DFT results

## TiCuBi (space group P6₃/mmc)
vdW-DF results
density of states N(E) averaged over approximately EF ± 0.2 eV: 0.799 states/eV per atom
spin polarisation near the Fermi level: 22.44 %
maximum spin magnetic moment on a single atom: 0.904 μ_B

## Ba2HfVO6 (space group P4/mmm)
GGA-PBE results
density of states N(E) averaged over approximately EF ± 0.2 eV: 0.297 states/eV per atom
spin polarisation near the Fermi level: 94.26 %
maximum spin magnetic moment on a single atom: 0.963 μ_B

## ZrWMo₂N₄ (space group P2/m), +2% biaxial strain in the (010) plane, other dimensions held
GGA-PBEsol results
density of states N(E) averaged over approximately EF ± 0.2 eV: 0.470 states/eV per atom
energy difference ΔE with respect to the unstrained lattice: 21.09 meV/atom
mean in-plane stress σ∥ (positive = tensile): 15.88 GPa

## C49 zirconium disilicide, -1% biaxial strain in the (001) plane
GGA-PBEsol results
density of states N(E) averaged over approximately EF ± 0.2 eV: 0.209 states/eV per atom
energy difference ΔE with respect to the unstrained lattice: 2.653 meV/atom
mean in-plane stress σ∥ (positive = tensile): -2.656 GPa

## TiAlO₃ (space group R3c)
MS2 results
density of states N(E) averaged over approximately EF ± 0.2 eV: 0.550 states/eV per atom
spin polarisation near the Fermi level: 100 %
maximum spin magnetic moment on a single atom: 0.935 μ_B

## RuFe₄ (space group Fmmm), +1.8% shear strain between [001] and [100]
GGA-PBEsol results
density of states N(E) averaged over approximately EF ± 0.2 eV: 0.975 states/eV per atom
spin polarisation near the Fermi level: 14.18 %
maximum spin magnetic moment on a single atom: 2.362 μ_B
energy difference ΔE with respect to the unstrained lattice: 1.656 meV/atom
shear component of the stress tensor: 2.528 GPa

## Co₂AgTi (space group P6̄m2)
GGA-PBE results
remark: doubtful
density of states N(E) averaged over approximately EF ± 0.2 eV: 0.841 states/eV per atom

## Ti2WMoSi4 (space group Pm)
SCAN results
density of states N(E) averaged over approximately EF ± 0.2 eV: 0.464 states/eV per atom

## La₂NiS₄ (space group I4/mmm), -1% uniaxial strain along [001]
GGA-PBE results
density of states N(E) averaged over approximately EF ± 0.2 eV: 0.716 states/eV per atom
spin polarisation near the Fermi level: -51.39 %
maximum spin magnetic moment on a single atom: 0.712 μ_B
energy difference ΔE with respect to the unstrained lattice: 0.568 meV/atom
uniaxial tensile stress (negative in compression): -0.883 GPa

## β-Sn (space group I41/amd)
LDA results
density of states N(E) averaged over approximately EF ± 0.2 eV: 0.445 states/eV per atom
average Fermi velocity: 13.27 10⁵ m/s
Hill shear modulus: 24.42 GPa
Hill Young's modulus EH: 64.26 GPa
elastic constant C11: 84.18 GPa
elastic constant C12: 56.22 GPa
experiment: shear modulus 19 GPa (single crystal), Young's modulus 54 GPa (β), C11 75.29 GPa (white tin, single crystal, 288 K), C12 59.8 GPa

## SbVSe4 (space group P-6m2), +2% biaxial strain in the (0001) plane
PBE+D3(BJ) results
density of states N(E) averaged over approximately EF ± 0.2 eV: 0.500 states/eV per atom
spin polarisation near the Fermi level: -10.31 %
maximum spin magnetic moment on a single atom: 1.015 μ_B
energy difference ΔE with respect to the unstrained lattice: 6.342 meV/atom
mean in-plane stress σ∥ (positive = tensile): 1.931 GPa

## NaCd (space group Pmmn), +2.4% uniaxial strain along [100], other dimensions held
WC results
density of states N(E) averaged over approximately EF ± 0.2 eV: 0.402 states/eV per atom
energy difference ΔE with respect to the unstrained lattice: 2.004 meV/atom
uniaxial tensile stress (negative in compression): 1.024 GPa

## PdNiCu4Ga4 (space group P4mm)
GGA-PBEsol results
remark: doubtful: the k-mesh, or the interpolation on it, may be too coarse
density of states N(E) averaged over approximately EF ± 0.2 eV: 0.397 states/eV per atom

## PtCo₃Ge₄ (space group Pm)
GGA-PBEsol results
remark: doubtful
density of states N(E) averaged over approximately EF ± 0.2 eV: 0.459 states/eV per atom

## ordered CdSe₀.₄Te₀.₆ (space group C2/m)
GGA-PBEsol results
remark: doubtful
density of states N(E) averaged over approximately EF ± 0.2 eV: 0.343 states/eV per atom

## PdNiSi₂ (space group Pmc2₁)
GGA-PBE results
density of states N(E) averaged over approximately EF ± 0.2 eV: 0.276 states/eV per atom

## Ti₃C₂ MXene (space group P6₃/mmc), at 8 GPa
TPSS results
remark: doubtful
density of states N(E) averaged over approximately EF ± 0.2 eV: 0.275 states/eV per atom

## Ni₂Ge₃ (space group P3̄m1)
WC results
density of states N(E) averaged over approximately EF ± 0.2 eV: 0.549 states/eV per atom

## D022 TaPd3 (space group I4/mmm)
TPSS results
density of states N(E) averaged over approximately EF ± 0.2 eV: 0.358 states/eV per atom
average Fermi velocity: 5.319 10⁵ m/s

## MoReTe₄ (space group P6̄m2)
GGA-PBEsol results
density of states N(E) averaged over approximately EF ± 0.2 eV: 0.608 states/eV per atom
spin polarisation near the Fermi level: 16.27 %
maximum spin magnetic moment on a single atom: 0.344 μ_B

## Fe4N (space group Pm-3m), +0.5% uniaxial strain along [001]
revPBE results
density of states N(E) averaged over approximately EF ± 0.2 eV: 1.274 states/eV per atom
spin polarisation near the Fermi level: -34.87 %
maximum spin magnetic moment on a single atom: 2.924 μ_B
experiment: unstrained Fe4N (perovskite type, Pm-3m): ordered moment 3 μB (for Fe, Fe(e) site)

## AgCu₂Sn (space group R3̄m)
GGA-PBEsol results
density of states N(E) averaged over approximately EF ± 0.2 eV: 0.228 states/eV per atom

## CuSn₄ (space group Ccce), -2% uniaxial strain along [010]
WC results
density of states N(E) averaged over approximately EF ± 0.2 eV: 0.453 states/eV per atom

## ScCrB₄ (space group Pmmm)
optB88-vdW results
density of states N(E) averaged over approximately EF ± 0.2 eV: 0.230 states/eV per atom
spin polarisation near the Fermi level: 26.72 %
maximum spin magnetic moment on a single atom: 1.229 μ_B